According to HSE06, Hf2Ge (I4/mcm, #140) (-1.6% biaxial strain parallel to (110)) has a calculated band gap Eg of 0.00 eV. Experimentally, unstrained Hf2Ge (I4/mcm) has a band gap of 0 eV (metallic, no gap).
At the LDA level, LiRuNiGa (F-43m) shows a calculated band gap Eg of 0.00 eV.
According to r2SCAN-L, AlCu2Ti (P6_3/mmc, #194) (+0.75% biaxial strain parallel to (0001)) has a calculated band gap Eg of 0.00 eV.
According to evGW0@r2SCAN, SOI2 (P2_1/m, #11) has a calculated band gap Eg of 2.32 eV.
At the r²SCAN level, WO3 (P-42_1m, #113) ([110]–[001] shear strain: +4.5%) shows a calculated band gap Eg of 1.54 eV. Experiment gives unstrained WO3 (monoclinic) a band gap of 2.6 eV (approximate value).
At the AM05 level, Ta2Pb (I4/mmm) shows a calculated band gap Eg of 0.00 eV.
According to HSE06, Li2SrSe2 (P-3m1) has a calculated band gap Eg of 3.83 eV.
According to r²SCAN, Hg6PbMgSe8 (Pm, #6) (cell parameters taken from CdPbHg6Se8) has a calculated band gap Eg of 0.31 eV.